First-principles data

Within PBEsol0, In4AlPAs4 (#160) is found to have a cell volume per atom of 26.0 Å³/atom. Within DFT-PBEsol, TiSi3C4 (#160) (at a pressure of 8 GPa) is found to have a lowest q = 0 optical phonon frequency ν_opt (minus sign if imaginary) of 99.32 cm-1, a lattice thermal conductivity (κxx + κyy + κzz)/3 at 300 K of 130.9 W m-1 K-1, a κL (⊥ c, 300 K) of 178.0 W m-1 K-1 and a κl,avg (300 K, no isotope scattering) of 150.4 W m-1 K-1. Within MACE-MPA-0 (machine-learned potential), YGa2Ge2 (#164) is found to have a bulk modulus of 59 GPa. NiZnAs (#129) was studied in DFT-HSE06, where its formation enthalpy equals -0.30 eV/atom. Within revPBE0, Ta2O5 (#65) (+5.4% shear deformation between [100] and [010]) is found to have a calculated energy gap of 4.58 eV. In experiments on unstrained Ta2O5 (Amm2), the band gap is 4.0 eV (powder, diffuse reflectance). SnSi5 (#119) was studied in DFT-r2SCAN, where its formation enthalpy equals 0.10 eV/atom. Within HSE12s, SrCa2Ga (P4/mmm) (remark: doubtful) is found to have a mean Fermi velocity ⟨vF⟩ of 4.525 10⁵ m/s. Within MACE-MPA-0 (machine-learned potential), Sc4AsSb3 (Cmmm) is found to have a formation enthalpy of -1.02 eV/atom. BeCu2GeTe2Se2 (C2) was studied in DFT-r2SCAN, where its calculated energy gap equals 0.16 eV. Within r2SCAN+rVV10, Ti2Ni (#139) ((001) plane strained biaxially by +2.4%) is found to have a DOS within ~0.2 eV of EF of 0.682 states/eV per atom, a mean Fermi velocity ⟨vF⟩ of 3.805 10⁵ m/s, a strain-induced change in total energy of 10.73 meV atom⁻¹ and an average of the two in-plane principal stresses (tension taken as positive) of 5.104 GPa. Ca3SnSe4 (#123) (at a pressure of 0.5 GPa) was studied in HISS, where its calculated lowest direct bandgap equals 0.758 eV. Within DFT-PBEsol, chalcopyrite MgSiN2 (at a pressure of 20 GPa) is found to have a calculated energy gap of 3.58 eV. Measurements on MgSiN2 (Pna21) at ambient pressure find a band gap of 5.6 eV (X-ray emission and absorption). NaLa2C3O9F (#187) was studied in DFT-r2SCAN (remark: without LO-TO splitting), where its top zone-centre optical mode equals 1489 cm-1. Within DFT-HSE06, Mn2Co4Al3In3 (#139) is found to have a magnetization M of 1.11 Bohr magnetons per atom. zinc-blende CdS (#216) (uniaxial strain ∥ [111]: +2.4%, transverse dimensions constant) was studied in DFT-r2SCAN, where its calculated lowest direct bandgap equals 1.450 eV. When unstrained CdS (sphalerite, F-43m) is measured, the band gap is 2.42 eV (298 K). Within DFT-r2SCAN, BaSr3Zn2 (P4mm) (-1% uniaxial strain along [001]) is found to have a lowest q = 0 optical phonon frequency ν_opt (minus sign if imaginary) of 30.85 cm-1. BaZnAsF (#129) was studied in PBEsol+D3(BJ) (remark: doubtful: it includes the strain energy of another functional's geometry), where its formation enthalpy equals -1.93 eV/atom. Cu2CdI4 (I-42m) was studied in DFT (LDA), where its bulk modulus equals 26 GPa. Within r2SCAN+rVV10, Cs2MnF2Cl4 (#139) is found to have a cell volume per atom of 26.3 Å³/atom. Cs2PdF3Cl (#38) was studied in LC-ωPBE, where its calculated lowest direct bandgap equals 9.852 eV. Within optPBE-vdW, TiIrGeSi (Cmmm) (on the lattice of RuIrGeSi) is found to have a DOS within ~0.2 eV of EF of 0.727 states/eV per atom. Al5NAs4 (#44) was studied in DFT-HSE06, where its calculated energy gap equals 0.55 eV. Within DFT-PBEsol, LaIrCoO6 (#149) is found to have a unit cell dimension a of 5.045 angstrom, a cell length c of 5.106 angstrom, a volumetric mass density of 7.171 g/cm3 and an average nearest-neighbor distance of 1.935 angstrom. CdZn3O4 (P-4m2) was studied in DFT-PBEsol, where its directionally averaged hole effective mass (harmonic mean) equals 0.232 mₑ. Hf5FeS6 (P-31m) was studied in AM05+SOC (remark: not the ground state; doubtful: it includes the strain energy of another functional's geometry), where its enthalpy of mixing ΔH_mix from the P63/mmc end members HfS and FeS equals 54.83 meV atom⁻¹. Within DFT-PBEsol, Y3PdAl3Ge2 (#189) is found to have a lowest q = 0 optical phonon frequency ν_opt (minus sign if imaginary) of 105.9 cm-1, a basal-plane ρe-ph at 300 K of 46.22 μΩ-cm, a ρc (phonon-limited, 300 K) of 64.28 μΩ-cm, a λ of 0.427 and an electronic mean free path at T = 300 K of 5.645 nm. Within DFT-HSE06, ScNiZn4 (#187) (remark: doubtful: it includes the strain energy of another functional's geometry) is found to have a formation enthalpy of -0.29 eV/atom. Within DFT-r2SCAN, HfPtGa (#194) is found to have a formation enthalpy of -0.93 eV/atom. ordered In2.5Ga0.5S4 (#82) was studied in PET-OMAD-S (machine-learned potential), where its lowest q = 0 optical phonon frequency ν_opt (minus sign if imaginary) equals 33.64 cm-1. CsK3BeBi2 (R3m) was studied in HLE16 (remark: doubtful), where its directionally averaged hole effective mass (harmonic mean) equals 2.738 mₑ. MgScIrNi (#216) was studied in PET-OMat-S (machine-learned potential), where its arithmetic mean of the Voigt and Reuss shear moduli equals 47.85 GPa, its E_VRH equals 127.4 GPa, its C11 equals 159.2 GPa, its C12 equals 108.9 GPa, its C44 equals 73.54 GPa and its Poisson's ratio (Voigt–Reuss–Hill average) equals 0.331. Within LAK, Mg2Ge (#129) is found to have a DOS within ~0.2 eV of EF of 0.258 states/eV per atom.